First-principles data

Zn3PdAg (No. 15) by r2SCAN → volume 14.7 Å^3/atom
Ga3P2As (P3m1), -2.25% biaxial strain in the (0001) plane by PBEsol → volume 20.2 Å^3/atom
KRhSSe (No. 160) by PBEsol → volume 21.0 Å^3/atom
BaPdO3 (No. 221) by r2SCAN → volume 13.3 Å^3/atom
Cu3SbS4 (No. 215) by HSE06 → volume 19.7 Å^3/atom [measured: Cu3SbS4 (I-42m): volume 19.49 Å³/atom (diffraction)]
LaZnSi (No. 119) by PBEsol → volume 21.6 Å^3/atom
Hg3ZnSe4 (No. 121) by optB88-vdW → volume 28.6 Å^3/atom
Hf4C2SbP (P-6m2) by r2SCAN+rVV10 → volume 16.1 Å^3/atom
epsilon-Ag3Sn, under uniaxial strain of +1.5% in the [010] direction by PBEsol → volume 18.2 Å^3/atom [measured: unstrained Ag3Sn (Pmmn): volume 18.49 Å³/atom (diffraction)]
As2O2Se (No. 139) by SevenNet-0 (machine-learned potential) → volume 15.2 Å^3/atom
monteponite (cadmium oxide) by PBEsol+D3(BJ) → volume 12.7 Å^3/atom [measured: volume 12.94 Å³/atom (diffraction)]
CuGaSnTe4 (No. 82) by LDA → volume 29.7 Å^3/atom
Al5AsSb4 (No. 160) by PET-MAD-S 1.6 (machine-learned potential) → volume 28.2 Å^3/atom
silver indium telluride (No. 160) by PBEsol+D3(BJ) → volume 31.8 Å^3/atom [measured: AgInTe2 (I-42d): volume 33.02 Å³/atom (diffraction)]
TiTa2Nb3 (P4/mmm), -3% uniaxial strain along [110] by CHGNet 0.3.0 (machine-learned potential) → volume 18.2 Å^3/atom
NbPd2 (Immm) by WC → volume 15.3 Å^3/atom
AgAl4 (No. 87) by EAM (force field) → volume 16.7 Å^3/atom
C15 NbCr2 (No. 227), under uniaxial strain of -0.8% in the [001] direction by r2SCAN → volume 13.8 Å^3/atom [measured: unstrained NbCr2 (Fd-3m): volume 14.13 Å³/atom (diffraction)]
B4P2AsSb (No. 115), under uniaxial strain of -1.5% in the [001] direction by TM → volume 13.3 Å^3/atom
Ti7Ir (Pm-3) by PBEsol → volume 15.8 Å^3/atom
CdHf3N4 (No. 221) by OFR2 → volume 11.8 Å^3/atom
RuPt2AuAl2 (No. 115) by r2SCAN → volume 17.5 Å^3/atom
TiNiCuAl (F-43m) by HSE06 → volume 13.0 Å^3/atom
LaNi2Ge2 (No. 139) by LDA → volume 16.5 Å^3/atom
VMn3Ga2C2 (No. 156) by PET-OMat-S (machine-learned potential) → volume 11.4 Å^3/atom
HfSnS4 (No. 164) by rev-vdW-DF2 → volume 22.7 Å^3/atom
Re2Se3Te (P-6m2) by LDA → volume 19.9 Å^3/atom
Ag2WSe4 (No. 121) by r2SCAN+rVV10 → volume 26.6 Å^3/atom
Nb4C2SnS (No. 187) by PET-OMat-S (machine-learned potential) → volume 15.1 Å^3/atom
Ti2ZrAl5 (No. 139) by PBEsol → volume 16.4 Å^3/atom
KAlSbH (No. 160), -1% biaxial strain parallel to (0001) by PET-OMat-S (machine-learned potential) → volume 26.3 Å^3/atom
NbMo4Si (Amm2) by PBEsol → volume 15.1 Å^3/atom